{"formula": "orthorhombic ordered AlAs0.2Sb0.8", "sg": "Imm2, No. 44", "xc": "r2SCAN", "volume per atom [Å^3/atom]": 28.0}
{"formula": "tetragonal UAsS", "sg": "P4/nmm, No. 129", "xc": "PBEsol+SOC", "remark": "doubtful", "DOS within ~0.2 eV of EF [states/eV per atom]": 1.324, "largest atomic spin magnetic moment [Bohr magnetons]": 1.446, "magnitude of the largest atomic orbital magnetic moment [Bohr magnetons]": 1.803, "experiment": "ordered moment = 1.24 μB (for U, 4 K, neutron powder diffraction)"}
{"formula": "Y2Ni2Se", "sg": "R-3m", "xc": "LDA", "magnetization M [μB/atom]": 0.00}
{"formula": "MgAgBi", "sg": "F-43m", "case": "(110) surface, 21.1 Å film", "xc": "r2SCAN+SOC", "DOS within ~0.2 eV of EF [states/eV per atom]": 0.132}
{"formula": "triclinic bismuth tantalate", "case": "point defect C_{O} (site 8 of 8), 1 in every 16 substituted", "xc": "TASK", "total magnetization of the cell [Bohr magnetons]": 1.995, "largest atomic spin magnetic moment [Bohr magnetons]": 0.829}
{"formula": "AgBC4N4", "sg": "P-43m", "case": "Zn substituting for Ag, 14.3% Zn", "xc": "HSE06", "theoretical widest band gap in the vicinity of the Fermi level [eV]": 5.403, "theoretical HOMO-LUMO gap [eV]": 0.000, "total magnetization of the cell [Bohr magnetons]": 1, "largest atomic spin magnetic moment [Bohr magnetons]": 0.035}
{"formula": "monoclinic ordered Ba0.5Sr1.5SH2", "sg": "Cm, No. 8", "xc": "PET-MAD-S 1.6 (machine-learned potential)", "GH [GPa]": 32.63, "E_Hill [GPa]": 78.15, "max. Γ phonon freq. (computed cell) [cm⁻¹]": 916.2, "ΔE_mix vs. P-3m1 Ba2SH2 and P-3m1 Sr2SH2 [meV atom⁻¹]": 10.63, "Hill-averaged Poisson ratio": 0.198, "polycrystalline P-wave velocity [km/s]": 4.964}
{"formula": "tetragonal ZrGe2N4", "sg": "I-42d, No. 122", "xc": "HSE06", "remark": "doubtful: the cell and its end members may not have kept one structure", "ΔE_mix vs. I-43d Zr3N4 and I-43d Ge3N4 [meV atom⁻¹]": 84.62}
{"formula": "hexagonal Pd6SnTe2 (10-10) surface", "sg": "P-62m, No. 189", "case": "6.4 Å thick film", "xc": "PBEsol", "mean nearest-neighbour (NN) spacing [angstrom]": 2.640, "separation of the film's two opposite outermost atomic planes [angstrom]": 4.426, "shortest interatomic distance [angstrom]": 2.609}
{"formula": "hexagonal Ta3GaC2", "sg": "P6_3/mmc, No. 194", "case": "neutral point defect V_{Ga}, 48-atom simulation cell", "xc": "r2SCAN", "DOS within ~0.4 eV of EF [states/eV per atom]": 0.312}
{"formula": "tetragonal La2Sc4Ge3O2 (101) surface", "sg": "I4/mmm, No. 139", "case": "8.4 Å thick film", "xc": "PBEsol", "surface formation energy [J/m²]": 1.26}
{"formula": "Nb4AsP3", "sg": "Pc", "case": "neutral Nb vacancy (next to 2 As and 4 P), 32-atom cell, from the pure elements", "xc": "r2SCAN+rVV10", "ΔEf [eV]": 4.56}
{"formula": "HfZr4TiN6", "sg": "Pm", "case": "O substituting for N (next to 2 Ti and 4 Zr), 1 in 12", "xc": "HSE06", "DOS within ~0.4 eV of EF [states/eV per atom]": 0.288}
{"formula": "monoclinic Li2NiCuO4", "sg": "P2/m, No. 10", "case": "neutral point defect V_{O} (3-fold site), 32-atom simulation cell", "xc": "r2SCAN", "remark": "doubtful", "total magnetization of the cell [Bohr magnetons]": 1.568}
{"formula": "tetragonal BaLaAgO4", "sg": "I4mm, No. 107", "xc": "vdW-DF-C09", "DOS within ~0.4 eV of EF [states/eV per atom]": 0.233}
{"formula": "tetragonal La2Ag3InAl4", "sg": "P-4m2, No. 115", "case": "neutral point defect V_{Ag} (5-fold site), 30-atom simulation cell", "xc": "PBEsol", "DOS within ~0.4 eV of EF [states/eV per atom]": 0.515}